First-principles data

LDA gives a neutral Si vacancy (site 2 of 2) in NpSi3 (space group P4/mmm) (32-atom cell) (remark: doubtful) a net μ_spin per cell of 1.557 μB.
r²SCAN predicts that Bi1 Li1 Sr1 (space group P4/nmm) has a theoretical electronic band gap of 1.0 eV.
r²SCAN gives Ru5Pt3Al8 (space group Pm-3m) a ρ_calc of 10.08 g/cm³, a mean nearest-neighbor separation of 2.563 Å, a lattice parameter a of 5.992 Å, a mean bond length at the Ru site for 8-fold coordination of 2.582 Å and a mean bond length at the Pt site for 8-fold coordination of 2.617 Å.
BEEF-vdW gives a neutral Al-on-Sc antisite in YSc2Al (space group P4/mmm) (32-atom cell, from the pure elements) a formation energy E_f of -0.4 eV.
PBEsol gives a 2D sheet of Ni1 Se6 Ta2 (space group C2/m) (1 layer) a work function φ of 5.3 eV.
PBEsol gives Pd12 Sn3 Ta1 (space group P4/mmm) an average DOS within approximately ±0.4 eV of the Fermi level of 0.290 states/eV per atom.
LDA predicts that neutral fluorine at an interstitial site (Fᵢ) in P3 Rb2 (space group Fmmm) (30-atom cell, P-rich) (remark: doubtful: it includes the strain energy of another functional's geometry) has a formation energy E_f of -3.7 eV.
HLE17 predicts that a 2D sheet of titanium trisulfide (space group Cmcm) (3 layers) has a theoretical lowest direct band-gap energy E_dir of 0.605 eV. In the lab, bulk TiS3 (P21/m) shows an optical gap of 1.0 eV (rounded literature value).